Experiment gives MoO3 (Pnma) a highest zone-centre phonon of 996 cm⁻¹ (298 K, b_u Mo-O1 stretch, infrared spectroscopy). We ran r2SCAN+D4 on molybdite (molybdic anhydride) (remark: without LO-TO splitting) and found that its highest zone-center phonon is 1061 cm⁻¹.
When Dy3CrO6 (R-3) is calculated with r2SCAN (remark: without LO-TO splitting), the highest zone-center phonon is 637 cm⁻¹.
We ran HSE06 on WTiZnBa$_3$O$_9$ (P6$_3$mc) (remark: without LO-TO splitting) and found that its highest zone-center phonon is 851 cm⁻¹.
We ran r2SCAN+rVV10 on TiW2O8 (P-3m1) (remark: without LO-TO splitting) and found that its highest zone-center phonon is 1064 cm⁻¹.
When Mg$_2$Cs$_3$Cl$_7$ (I4/mmm) is calculated with r2SCAN+rVV10 (remark: without LO-TO splitting), the highest zone-center phonon is 298 cm⁻¹.
We ran HSEsol on LiSr4B3N6 (Im-3m) (remark: without LO-TO splitting) and found that its highest zone-center phonon is 1728 cm⁻¹.
We ran HSE06 on Y$_7$LaO$_{12}$ (C2/c) (remark: without LO-TO splitting) and found that its highest zone-center phonon is 591 cm⁻¹.
When Hf2GeSiO8 (I-4) is calculated with HSE06 (remark: without LO-TO splitting), the highest zone-center phonon is 870 cm⁻¹.
We ran r2SCAN on ZnIn2GeO6 (R3) (remark: without LO-TO splitting) and found that its highest zone-center phonon is 658 cm⁻¹.
Measurements on Al4Bi2O9 (Pbam) find a highest zone-centre phonon of 922 cm⁻¹ (powder, FTIR absorption peak). When mullite-type Al$_4$Bi$_2$O$_9$ is calculated with r2SCAN (remark: without LO-TO splitting), the highest zone-center phonon is 927 cm⁻¹.
As measured, HfSiO4 (I41/amd) has a highest zone-centre phonon of 1018 cm⁻¹ (Raman spectroscopy). When hafnon (hafnium(IV) silicate) is calculated with HSE06 (remark: without LO-TO splitting), the highest zone-center phonon is 1030 cm⁻¹.
We ran r2SCAN on Ca$_2$Ge$_7$O$_{16}$ (P$\bar{4}$b2) (remark: without LO-TO splitting) and found that its highest zone-center phonon is 871 cm⁻¹.
When nickel orthogermanate (Ni$_2$GeO$_4$) (Fd$\bar{3}$m) is calculated with r2SCAN+U (remark: without LO-TO splitting), the highest zone-center phonon is 755 cm⁻¹.
When BiNbO4 (P-1) is measured, the highest zone-centre phonon is 900 cm⁻¹ (powder, Raman scattering at room temperature). We ran r2SCAN on β-bismuth orthoniobate (remark: without LO-TO splitting) and found that its highest zone-center phonon is 884 cm⁻¹.
We ran r2SCAN on G-type lanthanum pyrosilicate (remark: without LO-TO splitting) and found that its highest zone-center phonon is 1090 cm⁻¹.
We ran r2SCAN+rVV10 on ordered Hg$_{0.2}$Cd$_{0.8}$Te (R3m) (remark: without LO-TO splitting) and found that its highest zone-center phonon is 160 cm⁻¹.